Calculations on AlGeLiO6Si (space group P2) (-0.5% (010) biaxial strain) with evGW0@r2SCAN yield a calculated smallest direct gap of 8.119 eV. Calculations on AlGaN2 (space group P-3m1) with MN15 yield a calculated smallest direct gap of 5.822 eV. Calculations on monoclinic ZrO2 (space group P21/c) (-4.5% uniaxial strain along [001], other dimensions held) with GGA-PBEsol yield a calculated smallest direct gap of 3.973 eV. As measured, unstrained ZrO2 (monoclinic, P21/c) has a smallest direct gap of 5.3 eV (electron energy loss spectroscopy). Calculations on IrLiSnTi (space group F-43m) with HSE yield a calculated smallest direct gap of 2.242 eV, a hole mass (harmonic mean over directions) of 0.684 m_e, a shear modulus (Hill average) of 80.89 GPa, a Young's modulus (Hill average) of 208.5 GPa, an elastic constant C11 of 236.6 GPa and an elastic constant C12 of 128.6 GPa. Calculations on F8Na2U (space group I4/mmm) (+3.6% (001) biaxial strain) with HSE yield a calculated smallest direct gap of 4.889 eV, a hole mass (harmonic mean over directions) of 4.894 m_e, an energy relative to the unstrained cell of 3.916 meV/atom and a mean in-plane stress, positive in tension of 1.053 GPa. Calculations on C10H12N4O5Se (space group P1) with HSE06+D3 yield a calculated smallest direct gap of 4.196 eV. Calculations on KLi4Rb3Te4 (space group I4mm) (-0.5% (001) biaxial strain) with HSE yield a calculated smallest direct gap of 3.142 eV, an energy relative to the unstrained cell of 0.180 meV/atom and a mean in-plane stress, positive in tension of -0.181 GPa. Calculations on AlCu2GaO4 (space group P-3m1) with PBE0 yield a calculated smallest direct gap of 4.057 eV. With DD-r2SCANH, we obtain for I6In2RbY (space group R3) a calculated smallest direct gap of 4.149 eV. With DD-RSH-CAM, we obtain for HP-clinoenstatite MgO3Si (+2% (100) biaxial strain) a calculated smallest direct gap of 8.953 eV and a median energy of the optical transitions of 17.16 eV. As measured, unstrained MgO3Si (enstatite, Pbca) has a band gap of 8.8 eV (300 K, normal-incidence specular reflectance). Calculations on Ag2Al2S3Te (space group C2) (-0.8% strain applied along the [001] axis) with GW (G0W0@HSE06) yield a calculated smallest direct gap of 3.035 eV. With r²SCAN, we obtain for β-BBO (B2BaO4) (+2% strain applied along the [0001] axis) a calculated smallest direct gap of 5.444 eV. With GW (G0W0@r2SCAN), we obtain for Al2Se4Zn (space group R-3m) a calculated smallest direct gap of 2.442 eV. As measured, Al2Se4Zn (I-4) has a band gap of 3.52 eV (13 K, optical energy gap). Calculations on alpha-C3Mg2 with HSEsol yield a calculated smallest direct gap of 3.476 eV. With HSE06+D3(BJ), we obtain for C5H10N2Te2 (space group C2/c) a calculated smallest direct gap of 2.164 eV and a hole mass (harmonic mean over directions) of 0.914 m_e. With GGA-PBEsol, we obtain for Sc3CuSiS7 (space group P63) (+2.25% shear strain between [1-100] and [11-20]) a calculated smallest direct gap of 1.561 eV. With LDA, we obtain for P2S6SbTl (space group P2_1) a calculated smallest direct gap of 2.158 eV. In experiments on it, the band gap is 2.34 eV (powder, diffuse reflectance). Calculations on GaSiTe3 (space group C2/m) with r2SCAN+D3(BJ) yield a calculated smallest direct gap of 0.492 eV. With vdW-DF3-opt2, we obtain for CsMg3ZnPAs2 (space group Pmm2) (-1.5% biaxial strain in the (010) plane, other dimensions held) a calculated smallest direct gap of 0.926 eV. With r2SCAN+D3(BJ)-ATM, we obtain for C9H7N5 (space group P-1) (at 4.5 GPa) a calculated smallest direct gap of 3.606 eV. With HSE, we obtain for Zr3Si5C8 (space group P3m1) a calculated smallest direct gap of 1.445 eV. Calculations on CdSeTe2Zn2 (space group P3m1) (-0.75% strain applied along the [11-20] axis) with GGA-PBEsol (remark: doubtful: the gap is so narrow that the bands may be crossed or inverted) yield a calculated smallest direct gap of 0.130 eV. Calculations on Al3In3S4Se2 (space group P1) with HSE yield a calculated smallest direct gap of 1.115 eV. Calculations on GeHfO3 (space group P4mm) with optB88-vdW yield a calculated smallest direct gap of 2.341 eV.